compound, space group, system, theory, remark, result, expt.
CaScGa, P63/mmc, -, HSE06, -, theoretical VBM–CBM gap 0.00 eV, -
CoCuAg8, Cmmm, -, r2SCAN+rVV10, not the ground state, volume per atom 15.9 Å³ per atom, -
Co2Al2PbSi, Imma, -, PBEsol, -, lowest Γ-point phonon frequency excluding acoustic modes (imaginary reported as negative) 67.55 cm-1, -
MoCr8, I4/mmm, -, WC, doubtful: it includes the strain energy of another functional's geometry, formation energy 0.06 eV/atom, -
In2Al3P4Sb, R3m, "+2% biaxial strain in the (11-20) plane, other dimensions held", LDA, -, strain energy 9.905 meV/atom; avg. in-plane stress (+ = tension) 3.198 GPa, -
rock-salt LaP, Fm-3m, -, PBEsol, -, volume per atom 26.7 Å³ per atom, volume 27.34 Å³/atom (diffraction)
Ag2HgPbS2Se2, Fmm2, -, r2SCAN+rVV10, -, theoretical VBM–CBM gap 0.00 eV, -
HfTi2PtS8, C2/m, -, PBEsol, -, volume per atom 19.4 Å³ per atom, -
Zn2Co2N, P4/mmm, -, r2SCAN+rVV10, -, net magnetization 0.35 μ_B/atom, -
CaAlYZn, P4mm, -, LDA (VWN), -, D(E) averaged from about 0.2 eV below to about 0.2 eV above E_F 0.609 states/eV per atom; average Fermi velocity 3.721 10⁵ m/s, -
AuGaSSe, I212121, on the lattice of AgGaSSe, HISS, -, theoretical VBM–CBM gap 1.17 eV, -
Cu2Ga2TeS3, C2, -, r2SCAN+rVV10+SOC, -, formation energy -0.62 eV/atom, -
KNaAsH, P3m1, -, PET-OMat-S (machine-learned potential), -, elastic stiffness constant C44 3.57 GPa; ν (Hill average) 0.294; aggregate compressional wave velocity V_P 3.289 km/s; isotropic aggregate V_S 1.776 km/s; elastic Debye temperature θ_D 200.4 K, -
Zr2CN, P63/mmc, -, BEEF-vdW, -, volume per atom 13.0 Å³ per atom, -
ZnTe, F-43m, at 6 GPa, HSE06, -, theoretical VBM–CBM gap 2.76 eV, ZnTe (F-43m) at ambient pressure: band gap 2.26 eV (bulk)
TaV4Mo3, P4/mmm, -, HSE06, -, theoretical VBM–CBM gap 0.00 eV, -
Rb2H2S, C2/c, -, PET-MAD-S 1.6 (machine-learned potential), -, formation energy -0.73 eV/atom, -
Ta6AlGe, Pm-3, -, BEEF-vdW, -, volume per atom 17.5 Å³ per atom, -
ZrAuGe, P-6m2, -, HSE06, -, D(E) averaged from about 0.4 eV below to about 0.4 eV above E_F 0.364 states/eV per atom; Voigt–Reuss–Hill shear modulus 48.60 GPa; Hill Young's modulus E_H 130.4 GPa; elastic stiffness constant C11 213.7 GPa; elastic stiffness constant C12 150.8 GPa; elastic stiffness constant C13 89.22 GPa, -
hcp Al, -, -, vdW-DF2, -, lowest Γ-point phonon frequency excluding acoustic modes (imaginary reported as negative) 118.3 cm-1, -
CaGeN, P4/nmm, +2% uniaxial strain along [001], HISS, -, D(E) averaged from about 0.2 eV below to about 0.2 eV above E_F 0.139 states/eV per atom; strain energy 5.175 meV/atom; uniaxial normal stress (compression negative) 5.129 GPa, -
LaIr2B2N, Fmmm, -, r2SCAN, -, D(E) averaged from about 0.4 eV below to about 0.4 eV above E_F 0.174 states/eV per atom, -
Ta2Ti2CN3, Pm, on the lattice of Ta2W2CN3, PBEsol, -, net magnetization 0.10 μ_B/atom, -
Sc2PdAg, Immm, -, LDA, -, D(E) averaged from about 0.4 eV below to about 0.4 eV above E_F 0.868 states/eV per atom, -